Simulation summary

Compound & Symmetry & System & Method & Remark & Result & measured \\
\hline
AlFe$_{3}$ & Fm-3m, no. 225 & +2% (111) biaxial strain, out-of-plane dimension fixed & HSE06 & - & calculated band gap 0.00 eV & unstrained AlFe3 (Fm-3m): band gap 0 eV (metallic, no gap) \\
Pb6Ge4Se4TeS5 & Pm & - & PET-MAD-S 1.6 (machine-learned potential) & without LO-TO splitting & top optical phonon 258 cm-1 & - \\
Ti3Ir4 & I4/mmm & - & r2SCAN & - & density of states within about 0.2 eV of the Fermi level 0.928 states/eV per atom & - \\
C12H8O2S & C2/c & at 1.5 GPa & HSE06+D3 & - & lattice constant a 9.704 Å; lattice constant b 13.51 Å; lattice constant c 6.670 Å; density 1.643 g/cm³; mean distance to the nearest neighbour 1.179 Å; shortest distance from O to its first shell of neighbours 1.434 Å & C12H8O2S (C2/c): a = 10.043, b = 13.844, c = 7.024 Å (single crystal, 173 K, single-crystal X-ray diffraction, on the paper's own axes) \\
PtZn$_{8}$ & I4/mmm, no. 139 & (001) biaxial strain, ε = +2% & r2SCAN & - & lattice constant a 8.327 Å; lattice constant c 3.694 Å; density 9.312 g/cm³; mean distance to the nearest neighbour 2.694 Å; shortest distance from Zn to its first shell of neighbours 2.694 Å; longest distance from Zn to its first shell of neighbours 2.779 Å & - \\
Al$_{2}$Ir$_{3}$Ta & P4/mmm, no. 123 & under 5 GPa pressure & HSE12s+SOC & - & volume 13.7 Å³/atom & - \\
Ca5Te4Se & C2/m & - & SevenNet-l3i5 (machine-learned potential) & - & shear modulus (Hill average) 18.52 GPa; Young's modulus (Hill average) 47.51 GPa; Poisson's ratio (Hill average) 0.282; longitudinal speed of sound in a polycrystal 3.828 km/s; transverse speed of sound in a polycrystal 2.108 km/s; elastic Debye temperature 221.6 K & - \\
α-O$_{2}$Se & - & +2.25% [110]/[001] shear strain & B3LYP & - & onset of strong absorption (10 per μm) 5.764 eV; reflectance at 589 nm 10.86 %; refractive index at 589 nm 1.983; extinction coefficient at 589 nm 0.000; refractive index at 193 nm 2.880; extinction coefficient at 193 nm 0.863 & unstrained O2Se (P42/mbc): refractive index 1.76 (at 589 nm) \\
ordered GaSe$_{0.75}$S$_{0.25}$ & P6$_{3}$mc, no. 186 & uniaxially strained by -1.2% along [1-100] & r²SCAN+D3(BJ) & - & lattice constant a 3.681 Å; density 4.827 g/cm³; mean distance to the nearest neighbour 2.413 Å; shortest distance from Se to its first shell of neighbours 2.434 Å; longest distance from Se to its first shell of neighbours 2.442 Å; mean transverse strain 0.230 % & - \\
Si$_{6}$TaV$_{2}$ & C222, no. 21 & - & SG4 & - & calculated band gap 0.00 eV & - \\
Ba$_{3}$GeO & Pm-3m, no. 221 & - & r2SCAN & - & longitudinal speed of sound in a polycrystal 3.828 km/s; transverse speed of sound in a polycrystal 2.250 km/s; elastic Debye temperature 236.5 K & - \\
Si & C2/m, no. 12 & (010) biaxial strain, ε = +3.6% & HSE06 & - & calculated smallest direct gap 1.604 eV; hole mass (harmonic mean over directions) 0.269 m_e; energy relative to the unstrained cell 33.30 meV/atom; mean in-plane stress, positive in tension 6.751 GPa & unstrained Si (phase not stated): smallest direct gap 3.4 eV (4 K), hole mass 0.16 m_e (smallest effective mass) \\
monoclinic Ge6SSeTe4 & Cm & - & LDA & - & density of states within about 0.4 eV of the Fermi level 0.173 states/eV per atom & - \\
CaLi & Pm-3m, no. 221 & - & SevenNet-0 (machine-learned potential) & - & bulk modulus 14 GPa & - \\
Al$_{2}$FeZr$_{6}$ & P-62m, no. 189 & - & SOGGA & - & calculated band gap 0.00 eV & - \\
AgCuTi & P6/mmm, no. 191 & - & LDA & doubtful: it includes the strain energy of another functional's geometry & energy of formation 0.04 eV/atom & - \\